Simulation summary

| Crystal | Space group | Case | Theory | Remark | Result | experimental value |
|---|---|---|---|---|---|---|
| NbZrN2 | P4/mmm | - | PBEsol | doubtful | ⟨v_F⟩ 8.254 10⁵ m/s | - |
| YInGa2O6 | Cm | - | GW (G0W0 from PBE) | - | calculated minimum direct energy gap 3.306 eV | - |
| NbNaO3 | Amm2 | ε = -3% along [010], all other strain components zero | WC | doubtful | harmonic mean of the directional hole effective masses 1.563 m_e | - |
| RuSrO3 | Imma | +0.75% isotropic strain within the (001) plane | PBE | - | largest Ru–ligand distance in the first coordination shell 2.018 Å; out-of-plane strain normal to (001) -0.637 % | - |
| IrCo3 | Pmm2 | - | SevenNet-0 (machine-learned potential) | - | mean atomic volume 11.7 Å³/atom | - |
| Nb2WMo | P2/m | -2.4% biaxial strain in the (100) plane | LDA | - | length of lattice vector a 2.840 Å; lattice parameter b 4.372 Å; c lattice constant 5.139 Å; volumetric mass density 12.30 g/cm3; average nearest-neighbor distance 2.691 Å; minimum distance from W to its nearest neighbors 2.697 Å | - |
| ordered CuGa0.5Al0.5O2 | P-3m1 | -1% uniaxial deformation along [11-20] | revTPSS | - | CBM effective mass 0.54 m_e | - |
| Sr3Zr2NbO9 | P-3m1 | +0.75% uniaxial strain along [11-20] | PET-OMat-S (machine-learned potential) | - | mean atomic volume 14.3 Å³/atom | - |
| ordered In0.5Al0.5As0.5P0.5 | Pmn21 | in the InGaAsP lattice | PBEsol | - | frequency of the lowest Γ-point optical mode (negative values denote imaginary frequencies) 61.02 cm⁻¹ | - |
| CsAgO | Cmcm | - | PBE | - | mean atomic volume 32.1 Å³/atom | CsAgO (I4/m): volume 27.01 Å³/atom (diffraction) |
| Al3As2Sb | Imm2 | -1% uniaxial strain along [010] | MACE-MPA-0 (machine-learned potential) | without LO-TO splitting | highest-frequency Γ mode without LO–TO splitting 328 cm⁻¹ | - |
| NbSrO3 | Imma | - | MACE-MPA-0 (machine-learned potential) | - | structural energy difference relative to the Pm-3m form -10.76 meV atom⁻¹ | - |
| MoS2 | - | freestanding sheet | non-SCC DFTB+LJ (tight binding) | - | calculated VBM–CBM gap 1.26 eV | - |
| AlTa | Cmmm | in the WAl lattice | PBE | - | calculated VBM–CBM gap 0.00 eV | unstrained AlTa (phase not stated): band gap 0 eV (metallic, no gap) |
| wurtzite BeO | - | - | LDA | - | calculated minimum direct energy gap 7.425 eV | band gap 10.6 eV (wurtzite) |
| Sb2Se2Te | - | freestanding sheet | PBEsol | - | CBM effective mass 0.11 m_e | - |
| Zn2CdMg3Te6 | Pm | - | r2SCAN | - | CBM effective mass 0.15 m_e | - |
| BN | Fmm2 | -1.2% isotropic strain within the (010) plane | HSE06@PBE | - | calculated VBM–CBM gap 4.68 eV | unstrained BN (phase not stated): band gap 6.4 eV (300 K, indirect) |
| ordered Ga0.5Al0.5As | Cm | +0.8% uniaxial deformation along [100] | PBEsol | - | CBM effective mass 0.07 m_e | - |
| NaSc2AuO4 | C2/m | -2.4% uniaxial strain along [100] | MACE-MPA-0 (machine-learned potential) | - | strain energy per atom 4.193 meV atom⁻¹; longitudinal stress in uniaxial tension (+) or compression (−) -3.400 GPa | - |
| ordered Ta0.5Nb0.5C | Pmm2 | - | PET-OMat-S (machine-learned potential) | - | frequency of the lowest Γ-point optical mode (negative values denote imaginary frequencies) 91.32 cm⁻¹ | - |
| HfNbN2 | P-6m2 | at 10 GPa | PBEsol | - | volumetric strain -2.983 % | - |
| CdLi2SiSe4 | I-4 | - | PBE | without LO-TO splitting | highest-frequency Γ mode without LO–TO splitting 394 cm⁻¹ | - |
| beta-InSe | P63/mmc | P63/mmc before relaxation | HSE06 | - | calculated VBM–CBM gap 1.11 eV | band gap 1.27 eV (300 K, optical absorption) |